Simulation summary

[PBE+U] Hg3FeOF6 (P63mc): volume per atom = 15.2 Å3/atom
[vdW-DF-cx] SnPbSeTe (P4/mmm): volume per atom = 31.0 Å3/atom
[r2SCAN] ZrTiNb4N6 (C2), at 3 GPa: volume per atom = 10.7 Å3/atom
[PBEsol] CsNaGeCl6 (F-43m), +0.8% (110) biaxial strain: volume per atom = 29.6 Å3/atom
[vdW-DF-cx] VZrSiGe (Pmm2), -2.4% (001) biaxial strain: volume per atom = 16.0 Å3/atom
[PBEsol] Al2AsSb (P3m1), -1% biaxial strain in the (0001) plane: volume per atom = 25.5 Å3/atom
[MACE-MPA-0 (machine-learned potential)] GeSi5N8 (I-4), P = 12 GPa: volume per atom = 9.6 Å3/atom
[PET-OMAD-S (machine-learned potential)] Ru3AgPt (R3m): volume per atom = 14.3 Å3/atom
[LDA] boron monoarsenide (BAs) (P63/mmc): volume per atom = 17.5 Å3/atom [expt.: BAs (F-43m): volume = 13.63 Å³/atom (diffraction)]
[r2SCAN+D3(BJ)-ATM] Zn2CdMg2O5 (Imm2): volume per atom = 12.5 Å3/atom
[PBE] B20 PtAl (P213): volume per atom = 14.9 Å3/atom
[rSCAN] Nb3CN2 (C2/m), -2.25% (001) biaxial strain: volume per atom = 10.9 Å3/atom
[PBEsol] NbTaLiNaSe6 (R3): volume per atom = 22.6 Å3/atom
[PBEsol] hafnium germanate (HfGeO4) (P-421m): volume per atom = 10.9 Å3/atom [expt.: HfGeO4 (I41/a): volume = 10.34 Å³/atom (diffraction)]
[Stillinger-Weber (force field)] Zn3Hg5S7Se (P3m1): volume per atom = 23.3 Å3/atom
[LDA] IrTiO3 (R3c): volume per atom = 10.3 Å3/atom